First-principles data

SnGe3Si2N8 (Pm) by PET-MAD-S 1.6 (machine-learned potential) → isotropic shear modulus μ (Hill approximation) 78.20 GPa, isotropic Young's modulus in the Voigt–Reuss–Hill (VRH) scheme 205.8 GPa, ν_VRH 0.316, empirical Vickers hardness estimate 11.81 GPa, longitudinal sound velocity vl (polycrystalline) 7.730 km s⁻¹, polycrystalline shear wave velocity 4.008 km s⁻¹
Y₂Sc₂InN₅ (R3m, rhombohedral), +1% equibiaxial strain in (0001) by DFT (PBEsol) → electron effective mass m* 0.34 m_e
Al2SeS, sheet, -1.5% biaxial strain in its plane by DFT (r2SCAN) → ionisation energy 6.33 eV
pyrite-type RuS₂ (Pa-3, cubic), under uniaxial strain of -3% in the [111] direction by PET-OMAD-S (machine-learned potential) → cell volume per atom 14.3 Å³/atom; vs experiment: unstrained RuS2 (Pa-3): volume 14.72 Å³/atom (diffraction)
Ga₂TeS (Ima2, orthorhombic), +1.5% equibiaxial strain in (001) by PET-OMat-S (machine-learned potential) → cell volume per atom 26.5 Å³/atom
Ga2Al3P3As2 (R3m), -1.5% biaxial strain in the (0001) plane by DFT (PBE) → orientationally averaged effective hole mass (harmonic average) 0.242 m_e, ΔE vs. the undeformed cell 5.500 meV per atom, average in-plane stress (tensile positive) -2.680 GPa
La3Mn4Si6 (P-3m1) by DFT (PBE) → magnetic moment 0.64 Bohr magnetons per atom
rock-salt BaSe (Fm-3m, cubic), P = 1 GPa by DFT (LDA) → calculated band gap 1.75 eV; vs experiment: BaSe (Fm-3m) at ambient pressure: band gap 3.6 eV